Computed values

Task: estimate the DD-RSH-CAM result for phosphoric anhydride (I-43m, No. 217).
Answer: calculated band gap 11.83 eV
Experiment gives P4O10 (amorphous) an optical gap of 8.6 eV (UV absorption edge).

Q: What does HSE06 give for SrRu2O6 (Pnma, No. 62)?
A: The calculated band gap is 1.51 eV.
When SrRu2O6 (P-31m) is measured, the band gap is 0.4 eV (single crystal, 10 K, Ru L3 RIXS).

Task: estimate the r2SCAN+rVV10 result for LiCdIn3Bi4 (P-43m, No. 215).
Answer: calculated band gap 0.00 eV

Q: What does r2SCAN give for tau-Ti3Co20B6?
A: The calculated band gap is 0.00 eV.

Task: estimate the GW (G₀W₀@HSE06) result for CuAu-ordered InAlAs2 (P-4m2).
Answer: calculated band gap 1.86 eV

Q: What does r2SCAN give for Sr3MgSi8 (P-3m1, No. 164)?
A: The calculated band gap is 0.63 eV.

Task: estimate the r2SCAN result for NiAs-type RhBi (P63/mmc).
Answer: calculated band gap 0.00 eV
When it is measured, the band gap is 0 eV (B8_1, a metal, no gap).

Q: What does HSE06 give for MnP-type iron monosulfide?
A: The calculated band gap is 0.89 eV.
In experiments on FeS (P-62c), the band gap is 0.1 eV (p-type).

Q: What does PBEsol give for Mg2Co6C (Fm-3m)?
A: The calculated band gap is 0.00 eV.

Task: estimate the HSE06 result for LiBeSbO4 (Pnma, No. 62).
Answer: calculated band gap 4.29 eV

Task: estimate the HSE06 result for Ca2HfNb4O9 (P4/mmm, No. 123).
Answer: calculated band gap 0.00 eV

Q: What does HSE06 give for K3TlSc2S6 (P-3m1, No. 164)?
A: The calculated band gap is 2.14 eV.

Q: What does DD-RSH-CAM give for AlPO4 (P6422)?
A: The calculated band gap is 10.87 eV.
Experiment gives AlPO4 (phase not stated) an optical gap of 8.1 eV.

Q: What does GW (G₀W₀@HSE06) give for HgCd2O3 (R-3m, No. 166)?
A: The calculated band gap is 1.72 eV.

Q: What does r2SCAN give for Cs5KAsI3 (P21/m, No. 11)?
A: The calculated band gap is 0.14 eV.

Q: What does r2SCANh give for Ti2RuO6 (Pmn21, No. 31)?
A: The calculated band gap is 1.24 eV.

Q: What does HSE06 give for In3Al5As8 (Pm, No. 6)?
A: The calculated band gap is 1.79 eV.

Q: What does an optimally tuned hybrid with spin-orbit coupling give for baria (P6222, No. 180)?
A: The calculated band gap is 4.26 eV.
As measured, BaO (phase not stated) has a band gap of 3.8 eV (123 to 303 K).

Task: estimate the HSE06 result for magnesium fluosilicate (R-3, No. 148).
Answer: calculated band gap 10.41 eV

Q: What does r2SCAN+U give for V2(PO4)F (I41/amd, No. 141)?
A: The calculated band gap is 2.86 eV.

Task: estimate the r2SCAN result for IrOsO4 (I41md, No. 109).
Answer: calculated band gap 0.00 eV

Q: What does r2SCAN+rVV10 give for BiRu2O5 (P21/c)?
A: The calculated band gap is 0.00 eV.

Task: estimate the r2SCAN result for Lu2ZnS4 (Fd-3m, No. 227).
Answer: calculated band gap 1.08 eV
As measured, Lu2ZnS4 (olivine type, Pnma) has a band gap of 3.7 eV.

Task: estimate the r2SCAN result for Fe4Be23B4 (R-3m).
Answer: calculated band gap 0.00 eV

Task: estimate the HSE06 result for BeAl2As2Te (P3m1, No. 156).
Answer: calculated band gap 2.14 eV

Task: estimate the r2SCAN result for Hf2TaC2N (P63/mmc).
Answer: calculated band gap 0.00 eV

Q: What does r2SCAN give for Ga3WN5 (P21, No. 4)?
A: The calculated band gap is 1.66 eV.

Task: estimate the r2SCAN+rVV10 result for InSnBSe5 (P-1, No. 2).
Answer: calculated band gap 0.32 eV

Task: estimate the r2SCANh result for YCuS2 (P3m1).
Answer: calculated band gap 2.28 eV

Task: estimate the HSE06 result for In2TeS4 (I4/m, No. 87).
Answer: calculated band gap 2.39 eV

Q: What does HSE06 give for Ba2Bi2O7 (Imma, No. 74)?
A: The calculated band gap is 1.47 eV.

Task: estimate the HSE06 result for LiGaAl2As2Se2 (Pmc21, No. 26).
Answer: calculated band gap 2.09 eV